DFT results

Compound; Space group; Functional; Remark; Result; measured
Tl2InGaBr6; R-3, No. 148; r2SCAN+rVV10; -; ΔHf -0.87 eV/atom; -
LiBSe2; I-42d, No. 122; DFT (r2SCAN); -; energy separation between the two highest valence bands 0.64 eV; -
AgAu5; Cm, No. 8; DFT (r2SCAN); -; "CIELAB lightness L* 84; CIE 1976 a* coordinate 14; CIELAB b* 15; chroma C* 20"; -
V5Mo4Mn; P4/mmm, No. 123; DFT (r2SCAN); -; "magnetization 0.031 T; DOS spin polarization at EF 5 %"; -
Sr2Pd4AuSn3; P-4m2, No. 115; DFT (r2SCAN); -; "mean Bader atomic volume of strontium 19.4 Å3; mean Bader atomic volume of palladium 23.4 Å3; mean Bader atomic volume of gold 24.8 Å3; mean Bader atomic volume of tin 23.7 Å3"; -
CaCo2C2; I4/mmm, No. 139; DFT (r2SCAN); metallic, and in good metals electrons carry most of the heat; "ratio of bulk modulus to shear modulus 1.91; longitudinal elastic wave velocity (vl) 6.96 km/s; shear wave velocity 3.87 km/s; average speed of sound 4.31 km/s; Debye temperature TD 571 K; minimum lattice thermal conductivity 1.6 W m⁻¹ K⁻¹"; -
Rb4Pu3HfSe8; R-3m, No. 166; r2SCAN+rVV10; -; computed electronic band gap 0.00 eV; -
C6H16Cu2F4N2O6P2; P21/c; r2SCAN+rVV10 shifted to the HSE06 gap; -; "refractive index (589 nm, 45° from c) 1.52; refractive index for 589 nm light polarised at an angle of 34° to the a-axis 1.54; b-axis refractive index at 589 nm 1.55"; -
Ca3N2; Pbcn, No. 60; DFT (r2SCAN); -; ΔHf -0.92 eV/atom; Ca3N2 (Ia-3): formation enthalpy -0.895 eV/atom
ScRhAu2; I4/mmm; DFT (r2SCAN); -; "optical dielectric constant (real part, 633 nm) 8.6; imaginary part of the dielectric function at 633 nm 24"; -
C9H6IN; P21/c, No. 14; r2SCAN+rVV10; -; "E_above_hull 277 meV atom⁻¹; atomisation energy per atom 5.21 eV/atom; theoretical density 2.17 g/cm^3; E_form (SOC) 0.064 eV/atom"; -
Pd8BBi2; C2/m, No. 12; DFT (r2SCAN); -; mean atomic volume 16.7 Å³/atom; -
fluorite-type BaF2; -; DFT (r2SCAN); -; mean atomic volume 19.8 Å³/atom; volume 19.86 Å³/atom (diffraction)
MgCl2·2H2O; C2/m, No. 12; r2SCAN+rVV10; -; "magnitude of e²qQ/h at the O site 9.59 MHz; maximum oxygen nuclear quadrupole resonance (NQR) frequency 2.68 MHz; electric field gradient (EFG) Vzz at hydrogen nuclei 3.78 ×10²¹ V/m²; asymmetry parameter of the electric field gradient at H 0.14; magnitude of e²qQ/h at the H site 0.261 MHz; maximum hydrogen nuclear quadrupole resonance (NQR) frequency 0.205 MHz"; -
GdY2Cu3In3; Amm2, No. 38; DFT (r2SCAN); -; "mean Bader charge on gadolinium atoms 1.43 e; mean Bader charge on yttrium atoms 1.61 e; mean Bader charge on copper atoms -1.04 e; mean Bader charge on indium atoms -0.51 e"; -
Ba3HfV2O9; C2, No. 5; r2SCAN+U; -; "E_above_hull 50 meV atom⁻¹; theoretical density 7.02 g/cm^3; E_form (SOC) -3.167 eV/atom"; -
NaLi2InCl6; R3, No. 146; DFT (r2SCAN); -; electron effective mass m* 0.98 m_0; -
SrPdGe2Si; I4mm, No. 107; DFT (r2SCAN); -; "electric field gradient (EFG) Vzz at strontium nuclei 2.41 ×10²¹ V/m²; asymmetry parameter of the electric field gradient at Sr 0.00; magnitude of e²qQ/h at the Sr site 17.8 MHz; maximum strontium nuclear quadrupole resonance (NQR) frequency 2.96 MHz; electric field gradient (EFG) Vzz at palladium nuclei -3.84 ×10²¹ V/m²; asymmetry parameter of the electric field gradient at Pd 0.00"; -
V6AlSb; Pm-3, No. 200; DFT (r2SCAN); -; mean atomic volume 14.3 Å³/atom; -
SrCa3Pd; Pm-3m, No. 221; DFT (r2SCAN); -; "imaginary dielectric function ε2 (interband only) at 3 eV 2.5; imaginary dielectric function ε2 (interband only) at 5 eV 2.4"; -
Bi4Au3O12; Im-3, No. 204; DFT (r2SCAN); -; "mean Bader atomic volume of bismuth 16.2 Å3; mean Bader atomic volume of gold 16.5 Å3; mean Bader atomic volume of oxygen 13.7 Å3"; -
AlS; C2/m, No. 12; r2SCAN+rVV10; -; electron effective mass m* 0.71 m_0; -
YNb2O5N; P1; r2SCAN shifted to the HSE06 gap; -; "static index of refraction (electronic only) 2.32; high-frequency dielectric constant 5.38; refractive index n (λ = 589 nm) 2.41; long-wavelength birefringence 0.185; birefringence value (Δn) at λ = 589 nm 0.218; Vd 21"; -
Cs2MgNp2Se6; C2/m, No. 12; r2SCAN+rVV10; -; "E_above_hull 24 meV atom⁻¹; atomisation energy per atom 4.26 eV/atom; theoretical density 5.54 g/cm^3"; -
Ba2PdF6; Cmce, No. 64; DFT (r2SCAN); -; "electron mass parallel to the c-axis 17 m_0; b-axis electron effective mass 17 m_0"; -
TaCuSn2; P4/nmm; DFT (r2SCAN); -; "optical reflectivity R at 450 nm 54 %; optical reflectivity R at 550 nm 55 %; optical reflectivity R at 633 nm 55 %; optical reflectivity R at 650 nm 55 %"; -
CaCuZnAl; R3m, No. 160; DFT (r2SCAN); -; "optical reflectivity R at 450 nm 48 %; optical reflectivity R at 550 nm 48 %; optical reflectivity R at 633 nm 62 %; optical reflectivity R at 650 nm 64 %"; -
Y3InN; P63/mmc, No. 194; DFT (r2SCAN); -; "electric field gradient (EFG) Vzz at nitrogen nuclei -1.86 ×10²¹ V/m²; asymmetry parameter of the electric field gradient at N 0.00; magnitude of e²qQ/h at the N site 0.921 MHz; maximum nitrogen nuclear quadrupole resonance (NQR) frequency 0.690 MHz"; -
ErH3; Fm-3m, No. 225; DFT (r2SCAN); -; "CIELAB lightness L* 69; CIE 1976 a* coordinate 2; CIELAB b* 1; chroma C* 3"; -
CuCr(PO4)2; P21/m; r2SCAN+U; -; "elastic stiffness C44 67.5 GPa; elastic stiffness C55 59.8 GPa; elastic stiffness C66 49.0 GPa; elastic stiffness C15 5.5 GPa; elastic stiffness C25 7.0 GPa; elastic stiffness C35 4.1 GPa"; -
Ca2Pt3Ge; R-3m, No. 166; DFT (r2SCAN); -; "Drude plasma energy ħΩ_p 5.19 eV; root-mean-square Fermi velocity 6.49 ×10⁵ m/s; ρλ 12.9 ×10⁻¹⁶ Ω m²; ωp,min 4.23 eV; ħω_p (max) 6.72 eV; product of bulk resistivity and mean free path (ρ0λ) along the optimal axis 8.40 ×10⁻¹⁶ Ω m²"; -
BaSr2TeO6; R-3; DFT (r2SCAN); -; ΔHf -2.46 eV/atom; -